PBEsol gives tin dioxide (P6$_{2}$22, #180) a density of 3.680 g cm⁻³, a mean nearest-neighbour (NN) spacing of 1.934 Å, a lattice parameter a of 5.980 Å, a lattice constant c of 6.588 Å and an avg. NN distance at the Sn site (4 neighbors) of 1.934 Å. Measurements on SnO2 (tetragonal, hexagonal or orthorhombic) find a density of 6.95 g/cm³.
r²SCAN gives SrMnBi$_{2}$ (I$\bar{4}$m2, #119) a magnetic moment per atom of 0.00 μ_B/atom.
PBEsol predicts that NaNbS$_{2}$ (P6$_{3}$/mmc, #194) ((10$\bar{1}$0) plane strained biaxially by +1.5%) (remark: doubtful) has an effective mass of electrons of 0.56 m_0.
PET-MAD-S 1.6 (machine-learned potential) predicts that Nb3AsP2 (Cm) (+4.5% biaxial strain in the (001) plane) has a volume of 17.4 Å³/atom.
PET-OMat-S (machine-learned potential) predicts that YbSnWO$_{6}$ (P4mm, #99) has a volume of 14.0 Å³/atom.
MACE-MPA-0 (machine-learned potential) predicts that TaTi$_{3}$Si$_{3}$Ge (Pmm2, #25) ((001) plane strained biaxially by +1.2%) has a volume of 15.4 Å³/atom.
PBE predicts that TaNbC$_{2}$ (P4/mmm, #123) has a density of states N(E) averaged over approximately E$_{F}$ ± 0.2 eV of 0.340 states/eV per atom, a mean Fermi velocity ⟨v$_{F}$⟩ of 8.570 10⁵ m/s, an arithmetic mean of the Voigt and Reuss shear moduli of 214.4 GPa, an E$_{VRH}$ of 523.7 GPa, a second-order elastic constant C$_{11}$ of 588.0 GPa and a second-order elastic constant C$_{12}$ of 220.4 GPa.
PBEsol predicts that BST50 (P4/mmm, #123) (remark: doubtful: it includes the strain energy of another functional's geometry) has a formation energy from the elements of -3.23 eV atom⁻¹.
PBE gives AlSbO4 (P3121) (at 3 GPa) an effective mass of electrons of 0.45 m_0.
PBEsol gives Hf$_{4}$CoIr$_{3}$Sb$_{4}$ (P$\bar{4}$3m, #215) an effective mass of electrons of 1.79 m_0.
LDA gives Cd$_{3}$CTe (Pmmm, #47) a volume of 21.9 Å³/atom.
PBEsol gives Hf3ZrO8 (P-4m2) (+0.75% biaxial strain in the (100) plane) (remark: doubtful) a directionally averaged hole effective mass (harmonic mean) of 1.181 m_0.
PBEsol gives Hg$_{5}$S$_{3}$Se$_{2}$ (R3m, #160) ((0001) plane strained biaxially by +1%) a calculated energy gap of 0.00 eV.
r²SCAN predicts that Ba$_{2}$InVO$_{6}$ (P4/mmm, #123) (in the unit cell of Ba$_{2}$InNbO$_{6}$) has a mean nearest-neighbour (NN) spacing of 2.162 Å and an avg. NN distance at the V site (6 neighbors) of 1.978 Å.
PBEsol gives a 2D sheet of molybdenum disulfide (+0.5% in-plane biaxial strain) a calculated minimum direct band gap of 1.735 eV.
r²SCAN gives Cd$_{2}$HgSeTe$_{2}$ (I$\bar{4}$m2, #119) (remark: without LO-TO splitting) a highest-frequency Γ mode without LO–TO splitting of 162 1/cm.
PBE predicts that GaAlNP (P3m1, #156) (remark: without LO-TO splitting) has a highest-frequency Γ mode without LO–TO splitting of 526 1/cm.
HSE06@PBE predicts that cubic perovskite CaHfO3 (Pm-3m) has a calculated minimum direct band gap of 5.910 eV.
PBE+U gives cadmium manganite (Fddd, #70) a formation energy from the elements of -1.87 eV atom⁻¹.
GW (G0W0@PBE) predicts that InGaS$_{2}$ (R3m, #160) has a calculated energy gap of 1.86 eV.
PBEsol gives LiFeSbO$_{4}$ (Pnma, #62) (remark: not the ground state) a magnetic moment per atom of 0.60 μ_B/atom.
PBEsol predicts that CsBrF (I4/mmm, #139) ((001) plane strained biaxially by +1.5%) has an effective mass of electrons of 1.34 m_0.
PBEsol gives trigonal lithium hexafluorozirconate ((0001) plane strained biaxially by +1%) a calculated minimum direct band gap of 6.916 eV.
r2SCAN0 gives Y$_{3}$InN$_{4}$ (R$\bar{3}$m, #166) a calculated energy gap of 2.87 eV.
PET-OMat-S (machine-learned potential) predicts that ZrTiSi$_{2}$ (Pmn2$_{1}$, #31) (external pressure of 5 GPa) has a volume of 15.8 Å³/atom.
HSEsol gives Li$_{5}$NCl$_{2}$ (R$\bar{3}$m, #166) (external pressure of 3 GPa) a calculated minimum direct band gap of 3.417 eV.
PBEsol gives NiZn$_{4}$ (I4/mmm, #139) a density of 6.734 g cm⁻³, a mean nearest-neighbour (NN) spacing of 2.391 Å, a lattice parameter a of 3.818 Å, a lattice constant c of 10.83 Å and an avg. NN distance at the Zn site (8 neighbors) of 2.625 Å.
HSE06@PBE gives a sheet of HfSn3S8 a calculated energy gap of 1.69 eV.
PET-OMat-S (machine-learned potential) predicts that hcp iridium (P6$_{3}$/mmc, #194) (external pressure of 10 GPa) has a volume of 14.2 Å³/atom. In the lab, Ir (Fm-3m) at ambient pressure shows a volume of 14.15 Å³/atom (diffraction).
r2SCAN+rVV10 gives Cr$_{3}$B$_{4}$ (Immm, #71) ((001) plane strained biaxially by -1%) a density of states N(E) averaged over approximately E$_{F}$ ± 0.2 eV of 0.577 states/eV per atom.
optB88-vdW gives ZnSnAs2 (P-4m2) (on the lattice of ZnSnP2) a minimum optical phonon frequency ω$_{min}$ at the Γ point (imaginary modes negative) of 42.96 1/cm.
Stillinger-Weber (force field) gives HgZnS2 (P63mc) (+2.4% uniaxial strain along [11-20], other dimensions held) a minimum optical phonon frequency ω$_{min}$ at the Γ point (imaginary modes negative) of 34.01 1/cm.